Computed values

Ba3ZrHf2O9 in P4/mmm by r2SCAN meta-GGA -> density 7.623 g/cm^3, average nearest-neighbor distance 2.256 Å, lattice parameter a 4.177 Å, cell parameter along the c axis 12.54 Å, avg. NN distance at the Hf site (5 neighbors) 2.084 Å
AuGaSe2 in P-3m1 by r2SCAN meta-GGA -> density 8.630 g/cm^3, average nearest-neighbor distance 2.704 Å, lattice parameter a 3.757 Å, cell parameter along the c axis 6.684 Å, avg. NN distance at the Se site (6 neighbors) 2.740 Å
GeSiO4 in C2 by DFT (PBEsol) (remark: doubtful) -> density 2.913 g/cm^3, average nearest-neighbor distance 1.668 Å, avg. NN distance at the Ge site (4 neighbors) 1.760 Å
AgSbV2O6 in R3 by DFT (PBE) -> density 5.367 g/cm^3, average nearest-neighbor distance 1.961 Å, lattice parameter a 5.138 Å, cell parameter along the c axis 17.36 Å
CaAl2PbO6 in P4/mmm by DFT (PBE) -> density 6.046 g/cm^3, average nearest-neighbor distance 2.045 Å, lattice parameter a 3.776 Å, cell parameter along the c axis 7.652 Å, avg. NN distance at the Ca site (12 neighbors) 2.662 Å
C2Ge5Si5 in P3m1 by r2SCAN meta-GGA -> density 4.045 g/cm^3, average nearest-neighbor distance 2.181 Å, lattice parameter a 3.683 Å, cell parameter along the c axis 18.44 Å, avg. NN distance at the C site (4 neighbors) 2.052 Å
LaNiLi in P-62m by DFT (PBE) -> density 5.447 g/cm^3, average nearest-neighbor distance 2.806 Å, lattice parameter a 7.289 Å, cell parameter along the c axis 4.065 Å, avg. NN distance at the Li site (12 neighbors) 3.052 Å
AgTaO3 in Pm-3m by DFT (PBEsol) -> density 9.023 g/cm^3, average nearest-neighbor distance 2.143 Å, lattice parameter a 3.958 Å, avg. NN distance at the Ta site (6 neighbors) 1.979 Å; vs measured: AgTaO3 (perovskite type): density 9.244 g/cm³ (X-ray cell volume)
R8 Sn in R-3 by DFT (PBEsol) -> density 6.524 g/cm^3, average nearest-neighbor distance 2.849 Å, lattice parameter a 11.28 Å, cell parameter along the c axis 6.580 Å, minimum distance from Sn to any other atom 2.849 Å; vs measured: Sn (white tin, I41/amd): density 7.28 g/cm³ (293 K)
Cu2SnS3 in Cm, ordered Imm2 structure by DFT (PBEsol) -> density 4.839 g/cm^3, average nearest-neighbor distance 2.298 Å; vs measured: Cu2SnS3 (cubic, F-43m): density 4.68 g/cm³ (experimental, not X-ray)
δ-WC by DFT (PBEsol) -> density 15.76 g/cm^3, average nearest-neighbor distance 2.193 Å, lattice parameter a 2.901 Å, cell parameter along the c axis 2.831 Å, avg. NN distance at the C site (6 neighbors) 2.193 Å; vs measured: density 15.72 g/cm³ (hexagonal), a = 2.906, c = 2.837 Å (hexagonal WC, ceramic, X-ray diffraction)
B3Al2P3As2 in Imm2 by DFT (PBEsol) -> density 3.497 g/cm^3, average nearest-neighbor distance 2.104 Å, lattice parameter a 3.459 Å, lattice constant b 3.492 Å, cell parameter along the c axis 25.88 Å, avg. NN distance at the B site (4 neighbors) 2.061 Å
PdFePtNi9 in P4mm by DFT (PBE) -> density 10.38 g/cm^3, average nearest-neighbor distance 2.521 Å, lattice parameter a 3.619 Å, cell parameter along the c axis 10.81 Å, avg. NN distance at the Pd site (12 neighbors) 2.580 Å
L12 Ni3Pt by DFT (PBE) -> density 12.62 g/cm^3, average nearest-neighbor distance 2.584 Å, lattice parameter a 3.655 Å, avg. NN distance at the Ni site (12 neighbors) 2.584 Å; vs measured: a = 3.65 Å (L1_2)
CsCuZrN2 in P-4m2 by DFT (PBEsol) -> density 5.413 g/cm^3, average nearest-neighbor distance 2.312 Å, lattice parameter a 3.780 Å, cell parameter along the c axis 6.777 Å, avg. NN distance at the Zr site (4 neighbors) 2.122 Å
AuNi2Sn in Fm-3m by DFT (PBEsol) -> density 12.59 g/cm^3, average nearest-neighbor distance 2.647 Å, lattice parameter a 6.113 Å, avg. NN distance at the Au site (8 neighbors) 2.647 Å
CaLuB6C6 in R3m by DFT (PBEsol) -> density 4.367 g/cm^3, average nearest-neighbor distance 1.653 Å, lattice parameter a 7.349 Å, cell parameter along the c axis 8.585 Å, avg. NN distance at the Ca site (6 neighbors) 2.477 Å
B4SbAs3 in P-43m by DFT (PBE) -> density 5.377 g/cm^3, average nearest-neighbor distance 2.125 Å, lattice parameter a 4.938 Å, avg. NN distance at the As site (4 neighbors) 2.112 Å
LuYO3 in P3m1 by DFT-LDA -> density 8.377 g/cm^3, average nearest-neighbor distance 2.206 Å, lattice parameter a 3.558 Å, cell parameter along the c axis 5.638 Å, avg. NN distance at the Lu site (7 neighbors) 2.289 Å
C40 TiSi2 by DFT (PBEsol) -> density 4.167 g/cm^3, average nearest-neighbor distance 2.559 Å, lattice parameter a 4.684 Å, cell parameter along the c axis 6.546 Å, avg. NN distance at the Ti site (10 neighbors) 2.653 Å; vs measured: TiSi2 (P6422): a = 4.71, c = 6.53 Å (film, convergent-beam electron diffraction with pattern matching); TiSi2 (ε): density 4.12 g/cm³
rock-salt HfN, (001) in-plane biaxial strain of -0.8% by DFT (PBE) -> density 13.89 g/cm^3, average nearest-neighbor distance 2.249 Å, shortest N nearest-neighbour distance 2.249 Å, distance from N to its farthest first-shell neighbor 2.274 Å, lattice strain Δd/d0 of the (001) planes 0.316 %; vs measured: unstrained HfN (NaCl type, Fm-3m): density 13.8 g/cm³ (X-ray density)
Co3Pt2Mn2 in I4/mmm by DFT (PBE) -> density 13.06 g/cm^3, average nearest-neighbor distance 2.495 Å, lattice parameter a 2.628 Å, cell parameter along the c axis 24.92 Å, avg. NN distance at the Mn site (12 neighbors) 2.570 Å
AuZn in R-3m by DFT (PBEsol) -> density 13.96 g/cm^3, average nearest-neighbor distance 2.728 Å, lattice parameter a 2.889 Å, cell parameter along the c axis 12.96 Å, avg. NN distance at the Au site (12 neighbors) 2.809 Å
W3SeO12 in P4 by DFT (PBEsol) -> density 6.752 g/cm^3, average nearest-neighbor distance 1.801 Å, lattice parameter a 5.142 Å, cell parameter along the c axis 7.652 Å, avg. NN distance at the Se site (5 neighbors) 1.773 Å